We ran the study of a defect (r2SCAN+rVV10, against HSE06's band edges) on interstitial H in Ba2BiInSe5 (Cmc21) and found that its defect formation energy (DFE) with E_F at the center of the band gap, under defect-favoring growth conditions is 1.35 eV and its formation energy of H_i⁺ at the VBM is 0.46 eV.
We ran PBEsol on HfO2: polar orthorhombic HfO2 with 1 H added, in charge state +1, structure 88b0ec and found that its ΔE vs. initial structure is -0.67 eV.
We ran r2SCAN meta-GGA on ordered Cs0.5Rb0.5NbN2 (#61) and found that its magnetization M is 0.00 μB/atom.
When the (310) surface of K3Ir4Sn4 (#217) is calculated with r2SCAN+rVV10, the specific surface energy is 1.07 J m-2.
When the (112) surface of AcRhSi3 (#107) is calculated with r2SCAN meta-GGA, the specific surface energy is 1.18 J m-2.
We ran G0W0@r2SCAN on tantalum orthoborate (TaBO4) (#141) (start: r²SCAN) and found that its minimum direct band gap E_g (G0W0 on r2SCAN) is 5.66 eV and its E_g,dir − E_g (G0W0 on r2SCAN) is 0.04 eV.
When the F–Si(O)(O)–S–Si(O)–CH3 dimer under +1% strain is calculated with GGA-PBE, the strain plus steric repulsion energy is 1.85 eV per dimer and the ionisation energy I is 5.15 eV.
When ZnTe doped with lithium (10^18.5 cm⁻³) and aluminum (10^20.6 cm⁻³) and annealed at 500 °C following growth at 1000 °C in 10^−1 bar of hydrogen with anion share 1 is calculated with r2SCAN, the log10 of the hole concentration in cm⁻³ is 19.71, the log₁₀ of the solute saturation concentration in cm⁻³ is 20.96 and the dopant supersaturation is -0.112 eV.
We ran r2SCAN+rVV10, averaged at 300 K on NaYCdF6 (#143) and found that its direction-averaged hole mass is 9.87 m_e.
We ran GGA-PBEsol on BaTa2O3(AsO4)2 (#167) and found that its magnetization M is 0.00 μB/atom.
Measurements on AgInSe2 (I-42d) find a density of 5.81 g/cm³ (chalcopyrite, X-ray) and a cohesive energy of 3.122 eV per atom (mass spectrometry). When chalcopyrite AgInSe2 (I-42d) is calculated with r2SCAN+rVV10, the crystallographic density D_x is 5.72 g/cc, the energy relative to competing phases is -18 meV atom⁻¹ and the cohesive energy per atom is 3.30 eV atom⁻¹.
When Na2MgF4 (#139) is calculated with r2SCAN meta-GGA, the magnetization M is 0.00 μB/atom.
When KLaCu4 (#191) is calculated with GGA-PBE, the E_f is 0.04 eV atom⁻¹.
When Sr2CuSi (#194) is calculated with r2SCAN+rVV10, the crystallographic density D_x is 3.55 g/cc, the cohesive energy per atom is 3.56 eV atom⁻¹ and the DOS at E_F is 0.659 per eV per atom.
We ran HSE06 hybrid DFT on gallium orthoniobate (GaNbO4) (#12) and found that its calculated band gap E_g is 5.14 eV.
When the (111) surface of PbFCl-type lanthanum fluoroselenide (#129) is calculated with r2SCAN+rVV10, the specific surface energy is 0.81 J m-2.
When Fe solute in Al at T = 550 °C is calculated with LDA, the solute–vacancy exchange barrier is 1.67 eV, the pre-exponential frequency factor is 3.19 THz, the E_a for solute diffusion is 2.45 eV and the log base 10 of the solute diffusivity in square centimeters per second is -16.83.
When the (121) surface of Tm3Cu4Ge4 (#71) is calculated with RPBE, the E_ads(H) from RPBE is -0.30 eV, the E_ads(N) from RPBE is -0.24 eV and the RPBE adsorption energy of H relative to that of N is -0.06 eV.
Measurements on Co23B6 (Fm-3m) find a volume of 9.87 Å³/atom (diffraction). We ran r2SCAN meta-GGA on τ-Co23B6 and found that its average volume per atom is 9.6 Å³ per atom.
We ran r2SCAN meta-GGA on Ti3As4Se2S4 (#164) and found that its crystallographic density D_x is 4.15 g/cc, its energy relative to competing phases is 5 meV atom⁻¹, its cohesive energy per atom is 4.25 eV atom⁻¹ and its DOS at E_F is 0.23 per eV per atom.
We ran r2SCAN meta-GGA on the 4H-SiC cell with 1 extra C, 1 extra N and 2 missing Si (structure no. 046237) and found that its ΔE vs. initial structure is -7.97 eV.
When BeZr6I12 (#148) is calculated with r2SCAN+rVV10, the E_f is -1.05 eV atom⁻¹.
When Ti2CuN (#194) is calculated with r2SCAN meta-GGA, the magnetization M is 0.00 μB/atom.
When potassium metastannate (K2SnO3) (#62) is calculated with the study of doping limits (r2SCAN, against HSE06's band edges), the p-type doping limit relative to the valence band maximum is 0.49 eV and the n-type doping limit (E_CBM − E_F) is -0.45 eV.